First-principles data

V$_5$O$_{12}$ (space group P$\bar{1}$) by r²SCAN+U → ΔH$_f$ -2.30 eV atom⁻¹
Hf$_4$TiN$_5$ (space group R$\bar{3}$m) by r2SCAN → ΔH$_f$ -1.88 eV atom⁻¹
Zr$_5$Pt$_2$In$_4$ (space group Pnma) by r2SCAN → ΔH$_f$ -0.72 eV atom⁻¹
Cs$_4$NbSbS$_3$ (space group R3m) by r²SCAN+rVV10 → ΔH$_f$ -1.10 eV atom⁻¹
Rb4NaVWO4F8 (space group P21/m) by r²SCAN+rVV10 → ΔH$_f$ -2.95 eV atom⁻¹
PtTe$_2$ (space group P2$_1$/c) by r2SCAN → ΔH$_f$ -0.31 eV atom⁻¹; vs experimental value: PtTe2 (P-3m1): formation enthalpy -81 kJ/mol, or -0.28 eV/atom (powder, 298.15 K, calorimetry)
NiPd$_4$Pt$_8$Al (space group R$\bar{3}$m) by r2SCAN → ΔH$_f$ -0.22 eV atom⁻¹
ScHfGe (space group I4/mmm) by r2SCAN → ΔH$_f$ -0.67 eV atom⁻¹
minium (Pb$_3$O$_4$) by r2SCAN → ΔH$_f$ -1.16 eV atom⁻¹; vs experimental value: formation enthalpy -718.6 kJ/mol (298 K, Kubaschewski thermochemical tables)
Chevrel-phase Mo$_3$Se$_4$ by r²SCAN+rVV10 → ΔH$_f$ -0.59 eV atom⁻¹
B1 PbS by vdW-DF3-opt2 → ΔH$_f$ -0.60 eV atom⁻¹; vs experimental value: formation enthalpy -100 kJ/mol, or -0.518 eV/atom (298 K)
Au2AsP2 (space group C2/m) by r2SCAN → ΔH$_f$ -0.16 eV atom⁻¹